At the LDA level, VSnS4 (space group P3m1, #156) (remark: doubtful: it includes the strain energy of another functional's geometry) shows a formation energy of -0.7 eV per atom. Measurements on NbCo2 (Fd-3m) find a volume of 12.95 Å³/atom (diffraction). At the PBE level, C14 NbCo2 (space group P63/mmc) shows a volume of 13 A^3/atom. When NbO2 (I41/a) is measured, the volume is 11.59 Å³/atom (diffraction). At the PBE level, rutile NbO2 shows a volume of 12 A^3/atom. At the PBEsol level, InGaO3 (space group Cm, #8) shows a conduction-band effective mass of 0.18 m_0. At the MACE-MPA-0 (machine-learned potential) level, HfSi2N4 (space group Cc) shows a volume of 11 A^3/atom. At the PBEsol level, YGaN2 (space group R-3m, #166) (remark: without LO-TO splitting) shows a maximum zone-center phonon frequency (no LO-TO splitting) of 586 cm⁻¹. According to PBE, HfZrO4 (space group Cmmm, #65) (+3% axial strain along [001] at fixed cross-section) has a lowest zone-centre optic mode frequency (negative when imaginary) of 92.44 cm⁻¹, a relative permittivity ε_r (electronic contribution, averaged over directions) of 4.926 and a direction-averaged n(0) of 2.220. According to rigid-ion Morse (force field), SrAl2ZrO6 (space group P4/mmm) has a bulk modulus K of 206 GPa.